DFT results

- cubic Cd2V2O7 in Fd-3m: r2SCAN formation energy -2.06 eV/atom
- orthorhombic LiAlTeSe in Pna21: HSE06+D3 cell volume per atom 24.9 Å3/atom
- tetragonal Pd2InO4 in I41/a: r2SCAN cell volume per atom 11.3 Å3/atom
- orthorhombic Mg2ZnO3 in Cmc21: HSE06 cell volume per atom 11.8 Å3/atom
- tetragonal CrCoPt2 in P4/mmm: r2SCAN cell volume per atom 13.9 Å3/atom [measured: volume = 13.66 Å³/atom (diffraction)]
- K2NiF4-type Ca2SiO4, Mg_i center: r2SCAN, against HSE06's band edges depth of the defect's deepest level from the nearer band edge 0.69 eV
- tetragonal YAu6Si2 in P4/mmm: r2SCAN compression modulus 131 GPa
- Y4Co4Ga in C2/m, compare: mixture: PBEsol PBEsol band gap 0.00 eV
- rhombohedral Ca8Pt6BNF48 in R-3, no spin: r2SCAN0 cell volume per atom 14.0 Å3/atom
- Li3LaAs2 in P-3m1: r2SCAN+rVV10 ρ_calc 4.49 g/cm^3, energy relative to competing phases -22 meV atom⁻¹, E_coh per atom 3.71 eV/atom
- rhombohedral Zr2MnFe3 in R-3m, (02-21)-oriented surface: r2SCAN E_surf 2.32 J m⁻²
- Gd24InGa7O48 in Cm, (11-1) surface: r2SCAN (remark: may be polar) E_surf 1.31 J m⁻²
- FeB-type TiSi in Pnma, (211) surface: r2SCAN E_surf 1.85 J m⁻²
- monoclinic Zn2InPN4 in Pc: r2SCAN formation energy -0.45 eV/atom
- tetragonal TlGaSe2 in I4/mcm: r2SCAN+rVV10 shear modulus of elasticity 18 GPa, Young modulus 46 GPa
- ZrCr2Al20 in Fd-3m: r2SCAN compression modulus 100 GPa
- orthorhombic ZrNiSi in Pnma, (112)-oriented surface, no spin: r2SCAN work function 4.10 eV
- VO in Pmmn: r2SCAN+U+rVV10 shear modulus of elasticity 107 GPa, Young modulus 270 GPa
- tetragonal RbCuO in I4/mmm, (110)-oriented surface: r2SCAN ionisation energy 2.46 eV
- orthorhombic Ba(OH)2·3H2O in Pnma: r2SCAN formation energy -1.39 eV/atom [measured: formation enthalpy = -442 kcal/mol for Ba(OH)2(H2O)3, or -1.369 eV/atom (298 K)]
- trigonal Zr6O in P-31m, (11-20)-oriented surface: r2SCAN work function 3.59 eV
- orthorhombic Mn2GeO4 in Pnma: r2SCAN+U cell volume per atom 12.2 Å3/atom
- orthorhombic ZrSnO4 in Cmmm: DD-RSH-CAM with spin-orbit coupling theoretical band-gap energy 5.16 eV
- tetragonal Sc5Pt2Sb in I4/mcm: PBEsol theoretical band-gap energy 0.00 eV